compound  symmetry  case  observed  method  remark  calculated E_g (direct) [eV]
cubic Mg₂LaNbO₆  Fm3̄m  -  -  r²SCAN  -  0.903
GeSi3O8  P-4m2  -  -  PBEsol+D3(BJ)  -  4.925
TiSSe  -  two-dimensional crystal  -  PBEsol  -  0.770
rhombohedral AlSc₄N₅  R3̄m  -  -  HSE06  -  2.462
monoclinic Y₃Sc₂InN₆  Cm  -  -  PBEsol  -  0.928
tetragonal LiBeP  P4/nmm  -  -  PBE  -  1.595
orthorhombic KLaTi₂O₆  Pmm2  -  -  HSE06  -  3.981
rhombohedral KZn₂BO₃Cl₂  R32  (0001) biaxial strain, ε = -0.8%  -  HSE06@PBE  -  6.125
orthorhombic SnGeS₂  Cmc2₁  -  -  HSE06  -  1.622
titanium dioxide-II  -  -  TiO2 (anatase, I41/amd): smallest direct gap 3.5 eV  PBEsol0  -  5.000
rhombohedral KO₃Cl  R3m  -  KO3Cl (P21/m): band gap 8.0 eV (reflection and photoemission yield spectra)  GW (G₀W₀@PBE)  -  8.810
orthorhombic dicalcium silicide  -  -  band gap 0.9 eV (298 K)  HSE06@PBE  -  0.675
orthorhombic CdZnSnO₄  Imma  -4.5% [100] uniaxial strain, lateral dimensions fixed  -  HSE06@PBE  -  2.219
orthorhombic Sc₃AlN₄  Cmmm  (001) biaxial strain, ε = +1.6%  -  GW (G₀W₀@PBE)  -  1.140
monoclinic GaAl₂N₃  Cm  -  GaAl2N3 (alloy, P63mc): band gap 4.87 eV (film, optical transmittance and reflectance)  B3LYP  -  4.975
orthorhombic barium hydride  Pnma  -2.4% [100] uniaxial strain  -  optB88-vdW  -  3.501
Sn4SSe3  Pm  -  Sn4SSe3 (alloy, Pnma): band gap 0.99 eV (77 K)  GW (G₀W₀@PBEsol)  -  1.029
half-Heusler ZrCoBi  -  +1.5% [110] uniaxial strain  -  B3LYP  -  2.792
trigonal Al₃PAs₂  P3m1  -  -  GW (G₀W₀@PBE)  -  2.696
orthorhombic Ca₂SeSO₆  Pmn2₁  (001) biaxial strain, ε = +3.6%  -  HSE06@PBE  -  5.866
Cu2ZnSnS4  Pmn21  -  -  HSE06  -  1.283
In4Ga2As3Sb3  C2  +1.2% uniaxial strain along [001]  -  r²SCAN  doubtful: the gap is so narrow that the bands may be crossed or inverted  0.024
tetragonal NaScO₂  I4₁/amd  -  -  PBEsol  -  3.470
trigonal Pb₄HgSnTe₆  P3̄m1  -  -  HSEsol  -  0.939
Li4AlGa3O8  P1  +2.4% biaxial strain in the (001) plane, other dimensions held  -  HSE06@PBE  -  5.291
cubic barium zirconate  -  +0.8% [111] uniaxial strain  unstrained BaZrO3 (cubic perovskite, Pm-3m): smallest direct gap 5.3 eV (Γ-Γ)  GW (G₀W₀@PBE)  -  4.823
rock-salt barium sulfide  Fm3̄m  -  smallest direct gap 3.94 eV (NaCl type, single crystal, 2 K, direct gap at X point)  PBE0  -  4.007
In2GaAlO6  P-6m2  +0.75% uniaxial strain along [0001]  -  HSE06@PBE  -  3.733
monoclinic indium disilicate  C2/m  (100) biaxial strain, ε = -1.5%  -  HSE06@PBE  -  5.041
Tl2LiInCl6  P-3m1  at 2 GPa  -  PBE0  -  5.353
orthorhombic HZO  Pmmn  +3% [010] uniaxial strain  -  r²SCAN  -  4.648
trigonal magnesium bromide  P3̄m1  -  band gap 8.2 eV  rev-vdW-DF2  -  4.185